At the HSE06+D3(BJ) level, Hg<sub>2</sub>MnTcF<sub>12</sub> in C2/m, No. 12 (remark: doubtful) shows a magnetization M of 0.2 μ_B/atom.
At the DFT-PBEsol level, Sc<sub>4</sub>PSeS<sub>2</sub> in Imma, No. 74 shows a cell volume per atom of 18 Å3/atom.
According to DFT-r2SCAN, TiCo2Se3 in P21/m has a calculated band gap of 0.0 eV.
At the DFT-r2SCAN level, Gd substituting for Zr in ZrO2 in P42/nmc (1 in 8) (remark: doubtful: it includes the strain energy of another functional's geometry) shows a substitution energy of 2.9 eV.
According to HSE12s, La substituting for Hf (13-fold site) in Hf5Te4 in I4/m (6.67% La) has a near-Fermi-level density of states (DOS, window half-width ≈ 0.4 eV) of 0.512 states/eV per atom.
According to DFT-HSE06, a (101) film of TaAu (film thickness ~12 Å, {111}-oriented with respect to the parent cubic axes, Nb in place of the outermost Ta) has a near-Fermi-level density of states (DOS, window half-width ≈ 0.2 eV) of 0.554 states/eV per atom.
According to DFT (LDA), a neutral I vacancy in a sheet of CdI2 (36-atom cell) (remark: doubtful) has an electron work function of 3.7 eV.
At the TM level, lanthanum substituting for cerium in CeMnNi<sub>4</sub> in F-43m, No. 216 (1 in every 4 substituted) shows a near-Fermi-level density of states (DOS, window half-width ≈ 0.4 eV) of 0.889 states/eV per atom, a spin polarization near E<sub>F</sub> of -37.41 %, a total spin moment m<sub>s</sub> of the cell of 20.23 μB and a maximum local spin moment of 3.858 μB.
At the rVV10 level, a sheet of Hf<sub>2</sub>SnS<sub>5</sub>Se in Cm, No. 8 (2-layer) (remark: doubtful) shows an ionization potential of 6.4 eV.
According to DFT-PBEsol, a (110) slab of Co<sub>2</sub>CuAl<sub>3</sub> in P4/mmm, No. 123 (t<sub>film</sub> = 6.0 Å) (remark: doubtful) has a maximum local spin moment of 0.531 μB.
According to DFT-PBEsol, a neutral magnesium vacancy (site 1 of 2) in Mg<sub>2</sub>RuFeO<sub>6</sub> in R3, No. 146 (40 atoms per supercell, pure elements as reference) (remark: doubtful) has a defect formation enthalpy ΔH<sub>f</sub> of 5.6 eV.
At the MACE-MPA-0 (machine-learned potential) level, Y6MnAs2 in P-62m shows an elastic tensor component C<sub>44</sub> of 40.42 GPa, a VRH Poisson's ratio of 0.267, a speed of sound (longitudinal, polycrystalline) of 4.287 km s⁻¹, a polycrystalline shear wave velocity of 2.418 km s⁻¹ and a Debye temperature (elastic) of 274.8 K.
According to BEEF-vdW, Cl substituting for P (9-fold site) in MgCo6P4 in P-6m2 (1 in 12) has a near-Fermi-level density of states (DOS, window half-width ≈ 0.4 eV) of 0.699 states/eV per atom.
At the r²SCAN+rVV10 level, fluorine substituting for sulfur in 2H-niobium disulphide (1 in every 16 substituted) shows an a of 3.317 Å, a lattice parameter c of 12.05 Å, a mean dopant-site bond length (CN = 3) of 2.301 Å and a change in cell volume per atom of -1.206 %.
According to DFT-PBEsol, the (11-20) surface of InGa3PAs3 in R3m (4.0 Å film) has an ionization potential of 5.3 eV.
When Cu3Nb2O8 (P-1) is measured, the ordered moment is 0.89 μB (for Cu, the larger of two copper sites' moments, at 1.6 K, by neutron diffraction, on a powder). When Cu3Nb2O8 (P-1) is measured, the band gap is 2.5 eV (film, 145 nm, 295 K, UV-vis absorption edge). According to HSE12s, Cu<sub>3</sub>Nb<sub>2</sub>O<sub>8</sub> in P-1, No. 2 (remark: not the ground state) has a calculated largest energy gap near the Fermi level of 4.121 eV, a calculated occupied-unoccupied gap of 4.121 eV and a maximum local spin moment of 0.829 μB.